Simulation summary

MoNb₂O₆ [P4₂nm, tetragonal]
functional: r2SCAN meta-GGA
volume per atom: 11.7 Å^3/atom

Rh₃FeCu₂O₇ [R3m, rhombohedral]
functional: r2SCAN+U
volume per atom: 11.5 Å^3/atom

RuInNiLaO₆ [C2, monoclinic]
functional: r2SCAN+U
volume per atom: 14.0 Å^3/atom

Mo4C [P21/c]
functional: r2SCAN meta-GGA
volume per atom: 13.7 Å^3/atom

Zn₂MnHf [P3̄m1, trigonal]
functional: r2SCAN meta-GGA
volume per atom: 15.9 Å^3/atom

zircon-type ThSiO₄
functional: PBE0
volume per atom: 13.4 Å^3/atom
lab value: volume 13.45 Å³/atom (diffraction)

TiZr₂NaSe₆ [P3̄1m, trigonal]
functional: r2SCAN meta-GGA
volume per atom: 26.9 Å^3/atom

CsSb₂Cl₇ [Pnma, orthorhombic]
functional: r2SCAN meta-GGA
volume per atom: 33.9 Å^3/atom

ZrPdF₈ [Pc, monoclinic]
functional: r2SCAN+rVV10
volume per atom: 12.2 Å^3/atom

Ni₃BaSe₄ [C2/m, monoclinic]
functional: r2SCAN meta-GGA
volume per atom: 24.2 Å^3/atom

FeLiSe₂ [P1, triclinic]
functional: r2SCAN+rVV10
volume per atom: 22.7 Å^3/atom

AuO [C2/m, monoclinic], no spin
functional: r2SCAN+rVV10
volume per atom: 14.9 Å^3/atom

Sn₅In₂V₃ [Cmmm, orthorhombic]
functional: r2SCAN meta-GGA
volume per atom: 22.5 Å^3/atom

Ti₄YN₆ [Cmcm, orthorhombic]
functional: r2SCAN meta-GGA
volume per atom: 10.5 Å^3/atom

VRhS₄ [C222₁, orthorhombic]
functional: r2SCAN+rVV10
volume per atom: 17.9 Å^3/atom

Al₅Fe₂ [P4/mmm, tetragonal]
functional: r2SCAN meta-GGA
volume per atom: 14.4 Å^3/atom

Ni3SnO5 [P-31m]
functional: r2SCAN+U+rVV10
volume per atom: 13.7 Å^3/atom

Cr₈B [Cmcm, orthorhombic]
functional: r2SCAN meta-GGA
volume per atom: 11.8 Å^3/atom

Nb2V5Cu3 [Pmma]
functional: r2SCAN meta-GGA
volume per atom: 13.9 Å^3/atom

Al₂Ge [Cmcm, orthorhombic]
functional: r2SCAN meta-GGA
volume per atom: 19.5 Å^3/atom

NiZnY₂Se₅ [Cmc2₁, orthorhombic]
functional: r2SCAN+rVV10
volume per atom: 22.2 Å^3/atom

Cu5Si3 [C2/m]
functional: r2SCAN meta-GGA
volume per atom: 13.1 Å^3/atom

Ir₃Cr₂Ti [P6₃/mmc, hexagonal]
functional: r2SCAN meta-GGA
volume per atom: 14.1 Å^3/atom

body-centered tetragonal NbO₂ [I4₁/a, tetragonal]
functional: HSE06 hybrid DFT
volume per atom: 11.6 Å^3/atom
lab value: volume 11.68 Å³/atom (diffraction)